First-principles data

- Ni6GeSi in P4/mmm: GGA-PBE (remark: doubtful) mean density of states in a window of roughly ±0.2 eV centred on EF 0.470 states/eV per atom
- Mo2N in R-3m: GGA-PBE mean density of states in a window of roughly ±0.2 eV centred on EF 0.586 states/eV per atom, average electron speed at the Fermi level 3.975 10⁵ m/s
- Se in C2/m, at p = 4.5 GPa: GGA-PBE (remark: doubtful) mean density of states in a window of roughly ±0.2 eV centred on EF 0.164 states/eV per atom
- WHfS3Te in P3m1, at p = 0.5 GPa: DFT-LDA mean density of states in a window of roughly ±0.2 eV centred on EF 0.420 states/eV per atom
- orthorhombic Ag3Sn, uniaxial strain ε = +0.75% along [100]: revPBE+D3(BJ) mean density of states in a window of roughly ±0.2 eV centred on EF 0.284 states/eV per atom
- osbornite (TiN), [110]–[001] shear strain: +3.6%: WC mean density of states in a window of roughly ±0.2 eV centred on EF 0.406 states/eV per atom, average electron speed at the Fermi level 7.209 10⁵ m/s, strain energy Es 6.082 meV per atom, tangential stress 5.903 GPa
- Pb2SnTaO6 in P4/mmm: GGA-PBE mean density of states in a window of roughly ±0.2 eV centred on EF 0.294 states/eV per atom
- MnAuSb in F-43m, keeping the MnPtSb lattice: revPBE mean density of states in a window of roughly ±0.2 eV centred on EF 0.430 states/eV per atom, average electron speed at the Fermi level 4.751 10⁵ m/s, near-EF spin polarization -38.67 %, largest atomic spin magnetic moment 4.127 μ_B; vs lab value: unstrained MnAuSb (F-43m): ordered moment = 4.2 μB (for Mn)
- Nb2Zr2N3 in I4/mmm, uniaxial strain ε = +3.6% along [110]: LDA (VWN) mean density of states in a window of roughly ±0.2 eV centred on EF 0.470 states/eV per atom
- Ge2SbGaTe5 in P3m1, (0001) in-plane biaxial strain of +0.75%: DFT-LDA mean density of states in a window of roughly ±0.2 eV centred on EF 0.244 states/eV per atom, strain energy Es 0.579 meV per atom, mean in-plane stress (negative in compression) 0.515 GPa
- Nb in Im-3m: GGA-PBEsol mean density of states in a window of roughly ±0.2 eV centred on EF 1.490 states/eV per atom, average electron speed at the Fermi level 5.711 10⁵ m/s, melting temperature Tm 2648 K; vs lab value: melting point = 2468 °C (annealed)
- PdAuSn8 in C222, -1.6% biaxial strain in the (010) plane: GGA-PBEsol mean density of states in a window of roughly ±0.2 eV centred on EF 0.382 states/eV per atom, mean in-plane stress (negative in compression) -1.494 GPa
- Ta2GaAl in Pmmm: PW91 mean density of states in a window of roughly ±0.2 eV centred on EF 0.388 states/eV per atom, average electron speed at the Fermi level 5.700 10⁵ m/s
- CsZn2Al2 in I4/mmm: GGA-PBEsol mean density of states in a window of roughly ±0.2 eV centred on EF 0.606 states/eV per atom
- TaSnS4, nanosheet: r²SCAN mean density of states in a window of roughly ±0.2 eV centred on EF 0.396 states/eV per atom
- bcc Ta: GGA-PBE mean density of states in a window of roughly ±0.2 eV centred on EF 1.293 states/eV per atom, average electron speed at the Fermi level 6.154 10⁵ m/s